Simulation summary

Within r2SCAN+rVV10, Mn2TaSe6 (C2/m) is found to have a lowest antisite pair formation energy of 0.05 eV.
In experiments on SrTiN2 (P4/nmm), the band gap is 1.63 eV (polycrystal, optical absorption edge). Within r2SCAN+rVV10, SrTiN2 (P4/nmm) is found to have a calculated smallest direct gap of 1.16 eV.
Within r2SCAN+U, monoclinic ZnV7O17 (No. 5) (remark: the magnetic order is undecided) is found to have a net magnetization of 0.1 μB/atom.
LaRhO3 (Pnma) was studied in DFT-PBEsol, where its net magnetization equals 0.0 μB/atom.